Simulation summary

| Compound | Space group | Case | Theory | Remark | Result | measured |
|---|---|---|---|---|---|---|
| GST124 | No. 119 | - | GGA-PBE | - | crystal density 6.052 g/cm3; average distance from each atom to its closest neighbor 3.027 angstrom; lattice constant a 6.115 angstrom; lattice parameter c 12.13 angstrom; mean distance d<sub>avg</sub> of the 6 nearest atoms from the Sb site 3.064 angstrom | GeSb2Te4 (stable, layered, R-3m): density 6.467 g/cm³ (calculated from lattice parameters) |
| ZrSi<sub>5</sub>N<sub>8</sub> | No. 166 | - | r²SCAN | - | min. optical phonon freq. at Γ (imag. as negative) 107.7 cm-1; average ε<sub>∞</sub> 5.885; static refractive index n(0) averaged over directions 2.426 | - |
| LiPb2LaTi4O12 | I4/mmm | - | AM05 | - | calculated VBM–CBM gap 1.94 eV | - |
| cadmium nitride CdN<sub>2</sub> | No. 139 | - | GGA-PBEsol | doubtful | atomic volume 57.4 Å^3/atom | - |
| Hf2TiS6 | P-3m1 | - | optB88-vdW | - | calculated VBM–CBM gap 0.31 eV | - |
| gallium aluminum antimonide GaAl<sub>2</sub>Sb<sub>3</sub> | No. 156 | - | LDA | - | calculated VBM–CBM gap 0.61 eV | - |
| tantalum niobium nitride TaNb<sub>5</sub>N<sub>6</sub> | No. 8 | +1.5% biaxial strain in the (001) plane | GGA-PBE | - | D(E) averaged from about 0.4 eV below to about 0.4 eV above E<sub>F</sub> 0.207 states/eV per atom; elastic strain energy 8.885 meV per atom; average in-plane normal stress (+ tensile, − compressive) 9.058 GPa | - |
| lead aluminum zirconium oxide PbAl<sub>2</sub>ZrO<sub>6</sub> | No. 121 | - | MACE-MPA-0+D3(BJ) (machine-learned potential) | - | atomic volume 10.6 Å^3/atom | - |
| Sn<sub>3</sub>GeO<sub>4</sub> | No. 8 | - | r²SCAN | doubtful | m<sub>h</sub>* (harmonic average over directions) 1.606 m0 | - |
| titanium iridium silicide TiIrSi<sub>2</sub> | No. 11 | - | GGA-PBE | - | D(E) averaged from about 0.2 eV below to about 0.2 eV above E<sub>F</sub> 0.522 states/eV per atom | - |
| ScBAs<sub>2</sub> | No. 156 | - | LDA | - | atomic volume 17.3 Å^3/atom | - |
| Rh3Pb2S2 | R-3m | +2% biaxial strain in the (0001) plane | LDA | - | atomic volume 18.8 Å^3/atom | - |
| Ta<sub>2</sub>AsP | No. 44 | -2% biaxial strain in the (001) plane | GGA-PBE | - | atomic volume 16.4 Å^3/atom | - |
| intermetallic W<sub>3</sub>Mo<sub>5</sub> | No. 35 | +3.6% uniaxial strain along [100] | r²SCAN | - | atomic volume 16.1 Å^3/atom | - |
| GeSiCSn | P3m1 | -2.4% uniaxial strain along [11-20], other dimensions held | GGA-PBE | - | average distance from each atom to its closest neighbor 2.105 angstrom; shortest C nearest-neighbour distance 1.913 angstrom; maximum distance from C to its first-shell neighbors 1.913 angstrom | - |
| Sn<sub>6</sub>C<sub>5</sub>Ge | No. 157 | - | r²SCAN | - | calculated VBM–CBM gap 0.37 eV | - |
| NaFeO2 | C2/m | +2% uniaxial strain along [001] | r²SCAN | - | net spin moment 0.00 μ_B/atom | unstrained NaFeO2 (R-3m): saturation moment per atom 1.25 μB (in a saturating field, pulsed-field magnetization to 25 T) |
| intermetallic Ni<sub>2</sub>CuAg | No. 38 | - | PET-OMat-S (machine-learned potential) | - | heat of formation 0.18 eV per atom | - |
| cesium manganese iron fluoride Cs<sub>3</sub>MnFe<sub>2</sub>F<sub>9</sub> | No. 194 | - | r²SCAN | - | largest on-site spin moment 4.600 μ_B | - |
| B2 YZn | - | +1% biaxial strain in the (111) plane | GGA-PBEsol | without LO-TO splitting | maximum zone-center phonon frequency (no LO-TO splitting) 148 cm-1 | - |
| GaAl3AsSb3 | Cm | -1% biaxial strain in the (100) plane | GLLB-SC | - | m<sub>h</sub>* (harmonic average over directions) 0.190 m0 | - |
| BiTaPI | No. 156 | - | LDA | doubtful: it includes the strain energy of another functional's geometry | heat of formation -0.02 eV per atom | - |
| TeI2 | P42/mnm | - | LDA | - | elastic stiffness c44 -1.28 GPa | - |
| rubidium scandium oxide RbScO<sub>2</sub> | No. 194 | -4.5% biaxial strain in the (0001) plane | GGA-PBE | - | out-of-plane strain normal to (0001) 1.536 % | - |